DFT results

r²SCAN+rVV10 gives Cs3 Pa1 Se3 in C2/m, monoclinic a calculated band gap of 0.52 eV.
r²SCAN gives Co1 Ir1 in I4_1/amd, tetragonal a calculated band gap of 0.00 eV.
HSE06 gives I6 Li1 Na2 Np1 in R3, rhombohedral a calculated band gap of 3.47 eV.
HSE06 predicts that Cl6 Ir1 K1 Na2 in R3, rhombohedral has a calculated band gap of 3.81 eV.
r²SCAN gives Ir3 La6 Sn1 in P2_1/m, monoclinic a calculated band gap of 0.00 eV.
r²SCAN predicts that YNiPb in Pnma has a calculated band gap of 0.00 eV.
HSE06 gives Cr1 Cs2 Li1 S4 in Fddd, orthorhombic a calculated band gap of 1.17 eV.
HSE06 gives C22H30MgN4O12 in P-1, triclinic a calculated band gap of 4.57 eV.
HSE06 gives Na2PdC2 in P-3m1 a calculated band gap of 1.50 eV. As measured, it has a smallest direct gap of 2.09 eV (powder, diffuse reflectance).
r²SCAN predicts that Bi2 Hf3 Zr2 in C2/m, monoclinic has a calculated band gap of 0.00 eV.
HSE06 predicts that C21H12 in R3c has a calculated band gap of 3.60 eV.
HSE06 gives As3 Li1 Si2 in Cc, monoclinic a calculated band gap of 1.23 eV.
HSE06 predicts that Nd1 Se6 Tl3 Tm2 in C2/m, monoclinic (remark: 4f levels left out) has a calculated band gap of 1.70 eV.
r²SCAN predicts that Ni8Si2As in C2/m has a calculated band gap of 0.00 eV.
r²SCAN gives C3 Mo2 Sc1 Ti1 in Cm, monoclinic a calculated band gap of 0.00 eV.
r²SCAN+rVV10 gives Cs1 Se4 Sr1 V1 in P2_1/m, monoclinic a calculated band gap of 1.22 eV.
r²SCAN predicts that Ru2Ge3 in Pbcn has a calculated band gap of 0.53 eV. In experiments on it, the band gap is 0.52 eV (low-temperature, thermal gap).
HSE06 gives Gd2Ti2O5Te2 in I4/mmm a calculated band gap of 0.00 eV.
HSE06 predicts that PbMg(CO3)2 in R-3 has a calculated band gap of 5.78 eV.
HSE06 gives H1 K1 O3 Si1 in Cmce, orthorhombic a calculated band gap of 6.63 eV.
HSE06 gives TaNbO5 in Pnma a calculated band gap of 3.94 eV.
HSE06 predicts that C12H12Cu2O4S4 in P2_1/c, monoclinic has a calculated band gap of 2.87 eV.
HSE06 gives Ba6 F1 S15 Ti5 in C222_1, orthorhombic a calculated band gap of 0.97 eV.
r²SCAN predicts that Ca1 K2 O8 S2 in R-3m, rhombohedral has a calculated band gap of 6.77 eV.